- ordered Mg0.5Hg0.5Se0.5Te0.5 (space group R3m, No. 160): PBEsol calculated minimum direct band gap 0.226 eV
- zirconium arsenide ZrAs (space group Fm-3m, No. 225), +1.5% (001) biaxial strain: PBEsol electronic DOS in a window of about ±0.2 eV centered on the Fermi energy 0.514 states/eV per atom, mean magnitude of the group velocity on the Fermi surface 7.151 10⁵ m/s, mean in-plane stress σ_∥ (positive = tensile) 4.634 GPa
- Ta2Nb2AsN3 (space group C2, No. 5): PBE calculated VBM–CBM gap 0.00 eV
- potassium lutetium tin oxide KLuSn2O6 (space group P4/mmm, No. 123): PBE+D3(BJ) formation energy per atom -1.90 eV atom⁻¹
- Al3PAsSb (space group P3m1, No. 156): PBE lowest Γ-point phonon frequency excluding acoustic modes (imaginary reported as negative) 55.55 1/cm
- Fe3Co2 (space group Fmmm), +2.25% biaxial strain in the (001) plane: PBEsol (remark: doubtful) electronic DOS in a window of about ±0.2 eV centered on the Fermi energy 1.129 states/eV per atom, E_strained − E_unstrained 10.62 meV per atom
- cubic LaCoO3, P = 10 GPa: MACE-MPA-0 (machine-learned potential) V/N 11.0 Å³/atom [experiment: LaCoO3 (Pm-3m) at ambient pressure: volume 11.15 Å³/atom (diffraction)]
- lithiophilite (LiMnPO4), uniaxially strained by +3% along [001]: PBEsol (remark: not the ground state) distance from oxygen to the furthest atom in its first coordination sphere 1.569 Å, mean lateral strain ε_lat -0.681 %
- Zn7S6Se (space group Imm2, No. 44), -0.5% (001) biaxial strain: LDA effective mass of electrons 0.16 m_0
- cobalt nickel silicide CoNi2Si6 (space group I4/mmm, No. 139): PBE unit-cell parameter a 3.819 Å, unit cell dimension c 16.19 Å, crystal density 4.848 g/cm^3, mean nearest-neighbor separation 2.325 Å, min. Si–1NN distance 2.321 Å, distance from silicon to the furthest atom in its first coordination sphere 2.730 Å
- AuAlSe2, sheet, +1.5% biaxial strain in its plane: PBE mean nearest-neighbor separation 2.454 Å, distance between the outermost atomic planes 3.204 Å, min. Au–1NN distance 2.567 Å, distance from gold to the furthest atom in its first coordination sphere 2.679 Å
- NbWNiSi6 (space group I4mm): PET-OMat-S (machine-learned potential) elastic modulus C44 44.08 GPa, Hill-averaged Poisson ratio 0.303, longitudinal sound velocity v_l (polycrystalline) 6.446 km s⁻¹, transverse elastic wave velocity in the polycrystal 3.428 km s⁻¹, Debye temperature from elastic constants 477.0 K